DFT results

| crystal | space group | system | expt. | method | result |
|---|---|---|---|---|---|
| K2Te | Fm-3m | -1% uniaxial strain along [001] | - | DFT (PBEsol) | electron effective mass 0.29 electron masses |
| SbIn | Pm-3m | on the lattice of RhIn | - | DFT-LDA | mean Fermi velocity 16.82 10⁵ m/s |
| trigonal Al3PSb2 | P3m1 | - | - | DFT (PBEsol) | formation energy -0.19 eV per atom |
| rutile germanium dioxide | - | +1.5% isotropic strain within the (100) plane | unstrained GeO2 (P42/mnm): volume = 9.21 Å³/atom (diffraction) | DFT-LDA | volume 9.5 Å³ per atom |